First-principles data

Task: estimate the GGA-PBEsol result for Lu2Ba3O7 (#139) (under 3 GPa) (remark: without LO-TO splitting).
Answer: highest phonon wavenumber at q = 0 (without LO–TO splitting) 569 cm^-1

Q: What does GGA-PBEsol give for Cd3Mg3Se2Te4 (#156) (biaxially strained by +0.5% in the (0001) plane) (remark: without LO-TO splitting)?
A: The highest phonon wavenumber at q = 0 (without LO–TO splitting) is 296 cm^-1.

Task: estimate the PET-OMAD-S (machine-learned potential) result for zinc-blende SiGe (F-43m) (at 1.5 GPa) (remark: without LO-TO splitting).
Answer: highest phonon wavenumber at q = 0 (without LO–TO splitting) 411 cm^-1
As measured, Si0.5Ge0.5 (diamond-type random alloy, Fd-3m) has a highest zone-centre phonon of 490 cm⁻¹ (film, 300 K, Raman scattering).

Q: What does GGA-PBEsol give for In2Cu2S3Te (#5) (sheared by +3.6% between the [100] and [010] axes) (remark: without LO-TO splitting)?
A: The highest phonon wavenumber at q = 0 (without LO–TO splitting) is 304 cm^-1.

Task: estimate the r2SCAN meta-GGA result for NbRb2Cl3F (#71) (remark: without LO-TO splitting).
Answer: highest phonon wavenumber at q = 0 (without LO–TO splitting) 413 cm^-1

Q: What does r2SCAN meta-GGA give for HfCaGeO5 (#15) (remark: without LO-TO splitting)?
A: The highest phonon wavenumber at q = 0 (without LO–TO splitting) is 870 cm^-1.

Task: estimate the r2SCAN meta-GGA result for Al2Be2Si2P5N (#1) (remark: without LO-TO splitting).
Answer: highest phonon wavenumber at q = 0 (without LO–TO splitting) 672 cm^-1

Task: estimate the MACE-MPA-0 (machine-learned potential) result for Cd3Mg3S4Te2 (#156) (at the lattice parameters of Mg3Zn3S4Te2) (remark: without LO-TO splitting).
Answer: highest phonon wavenumber at q = 0 (without LO–TO splitting) 402 cm^-1

Task: estimate the GGA-PBEsol result for CdAgNaGeSe4 (#82) (uniaxial strain ∥ [100]: -0.5%) (remark: without LO-TO splitting).
Answer: highest phonon wavenumber at q = 0 (without LO–TO splitting) 270 cm^-1

Q: What does PET-OMat-S (machine-learned potential) give for PtIrNiMn (#47) (at the lattice parameters of VNiIrPt) (remark: without LO-TO splitting)?
A: The highest phonon wavenumber at q = 0 (without LO–TO splitting) is 230 cm^-1.

Q: What does GGA-PBEsol give for YLaCd4 (#216) (remark: without LO-TO splitting)?
A: The highest phonon wavenumber at q = 0 (without LO–TO splitting) is 181 cm^-1.

Q: What does r2SCAN meta-GGA give for ordered CdS0.8Se0.2 (#160) (remark: without LO-TO splitting)?
A: The highest phonon wavenumber at q = 0 (without LO–TO splitting) is 294 cm^-1.

Task: estimate the SevenNet-l3i5 (machine-learned potential) result for Cd4Mg2TeSSe4 (#12) (biaxially strained by -0.75% in the (001) plane) (remark: without LO-TO splitting).
Answer: highest phonon wavenumber at q = 0 (without LO–TO splitting) 235 cm^-1

Q: What does PBEsol+SOC give for CuPtPd2 (#123) (at the lattice parameters of Pd2PtAu) (remark: without LO-TO splitting)?
A: The highest phonon wavenumber at q = 0 (without LO–TO splitting) is 179 cm^-1.

Task: estimate the r2SCAN+D3(BJ) result for MoW3S4O4 (#6) (uniaxial [100] strain of -3%, laterally clamped) (remark: without LO-TO splitting).
Answer: highest phonon wavenumber at q = 0 (without LO–TO splitting) 665 cm^-1

Q: What does GGA-PBEsol give for MoVSi2C4 (#156) (remark: without LO-TO splitting)?
A: The highest phonon wavenumber at q = 0 (without LO–TO splitting) is 801 cm^-1.

Task: estimate the r2SCAN meta-GGA result for In2Ga2AlAs5 (Imm2) (on the lattice of In2Ga2AlSb5) (remark: without LO-TO splitting).
Answer: highest phonon wavenumber at q = 0 (without LO–TO splitting) 264 cm^-1

Task: estimate the rVV10 result for Ti2S2SeTe (#156) (remark: without LO-TO splitting).
Answer: highest phonon wavenumber at q = 0 (without LO–TO splitting) 347 cm^-1

Q: What does r2SCAN meta-GGA give for PdMoHf2 (#123) (remark: without LO-TO splitting)?
A: The highest phonon wavenumber at q = 0 (without LO–TO splitting) is 206 cm^-1.

Q: What does r2SCAN meta-GGA give for Al5InAs6 (#146) (remark: without LO-TO splitting)?
A: The highest phonon wavenumber at q = 0 (without LO–TO splitting) is 359 cm^-1.

Q: What does GGA-PBEsol give for Mg3ZnSe4 (P-43m) (remark: without LO-TO splitting)?
A: The highest phonon wavenumber at q = 0 (without LO–TO splitting) is 305 cm^-1.

Task: estimate the PET-MAD-S 1.6+D3(BJ) (machine-learned potential) result for LaFBr2 (P63/mmc) (+1.5% uniaxial strain along [11-20]) (remark: without LO-TO splitting).
Answer: highest phonon wavenumber at q = 0 (without LO–TO splitting) 301 cm^-1

Q: What does GGA-PBEsol give for Sc2ZnSnO6 (R3) (+1% uniaxial strain along [0001]) (remark: without LO-TO splitting)?
A: The highest phonon wavenumber at q = 0 (without LO–TO splitting) is 631 cm^-1.

Q: What does r2SCAN meta-GGA give for MgBaOS (#186) (remark: without LO-TO splitting)?
A: The highest phonon wavenumber at q = 0 (without LO–TO splitting) is 648 cm^-1.